DFT results

## HgBr [I4/mmm], +2.25% shear strain between [110] and [001]
HSE06@PBE results
calculated direct band gap: 3.347 eV

## ilmenite-type NbLiO3
HSE06@PBE results
calculated direct band gap: 5.894 eV
measured: NbLiO3 (R3c): smallest direct gap = 3.9 eV (single crystal, 298 K, direct transition)

## Mg2AsCl [P3m1], +1.2% biaxial strain in the (0001) plane
PBE+D3(BJ) results
calculated direct band gap: 1.440 eV

## Al2GaInSb4 [Pm], -0.5% uniaxial strain along [001]
PBE0@PBE results
calculated direct band gap: 1.458 eV

## Na2WO4 [Fd-3m], +0.8% biaxial strain in the (001) plane
HSE06@PBE results
calculated direct band gap: 6.440 eV

## AlInSc5N7 [Cm], -1.6% biaxial strain in the (001) plane
r²SCAN results
calculated direct band gap: 1.397 eV

## SiGe5N8 [I-4], -0.75% biaxial strain in the (001) plane
LAK results
calculated direct band gap: 3.111 eV

## TaPb2AlO6 [Amm2], on the lattice of ScPb2TaO6
HSE results
calculated direct band gap: 3.837 eV

## GaAlCu2S4 [I-4], -3% biaxial strain in the (001) plane, other dimensions held
PBE0 results
calculated direct band gap: 3.429 eV

## LiNbO3-type SnZnO3, +2% uniaxial strain along [11-20]
PBE0@PBE results
calculated direct band gap: 3.711 eV
measured: unstrained SnZnO3 (R3c): band gap = 3.4 eV

## MoWS2Se2 [P3m1], +3% biaxial strain in the (0001) plane, other dimensions held
LDA results
calculated direct band gap: 1.155 eV
measured: MoWS2Se2 (alloy, P63/mmc): optical gap = 1.74 eV (nanostructure, UV-Vis absorbance)

## MoSSe, 2D sheet, +1.5% uniaxial strain in its plane, at right angles to a shortest lattice vector
GFN1-xTB (tight binding) results
calculated direct band gap: 1.306 eV

## CuLi2Cl3 [P-3m1], on the lattice of Li2CuBr3
PW91 results
calculated direct band gap: 1.770 eV

## Sb2Si2O7 [Fd-3m]
GGA-PBEsol results
calculated direct band gap: 2.530 eV

## MgScS2I [I-4m2]
GGA-PBEsol results
calculated direct band gap: 2.132 eV

## rhombohedral Al4C3
GW (G0W0@PBEsol) results
calculated direct band gap: 2.849 eV